## trigonal P4NI (P3m1, #156)
LDA results
remark: without LO-TO splitting
highest optical phonon frequency at Γ: 564 cm^-1

## corundum-type Ti2O3 (R-3c), -0.5% uniaxial strain along [11-20]
GFN1-xTB (tight binding) results
V/N: 9.5 Å^3/atom
measured: unstrained Ti2O3 (R-3c): volume 10.44 Å³/atom (diffraction)

## RbC8 (P6/mmm), -1% uniaxial strain along [0001]
LDA results
V/N: 12.8 Å^3/atom

## YGaN2 (R-3m)
r2SCAN+rVV10 results
calculated band gap: 1.98 eV

## tetragonal YPbPS (P4/mmm, #123)
GGA-PBE results
formation enthalpy: -1.06 eV/atom

## Sb (Pm-3m)
PBEsol+D3(BJ) results
average band velocity magnitude at EF: 16.08 10⁵ m/s

## orthorhombic B2NP (Pmm2, #25), at 0.5 GPa
rev-vdW-DF2 results
length of lattice vector a: 2.830 angstrom
b: 6.895 angstrom
c: 5.049 angstrom
theoretical density: 2.245 g/cm^3
average nearest-neighbor distance ⟨dNN⟩: 1.563 angstrom
d_min(B–first shell): 1.458 angstrom

## ScAlGa2N4 (Pm)
GGA-PBEsol results
average electron effective mass: 0.26 m_0